compound	space group	theory	calculated VBM–CBM gap [eV]	experimental value
MnTlCs₂Cl₆	No. 225	vdW-DF-C09	0.00	-
In₂Pt₃	No. 194	LAK	0.00	band gap 0 eV (a metal, no gap)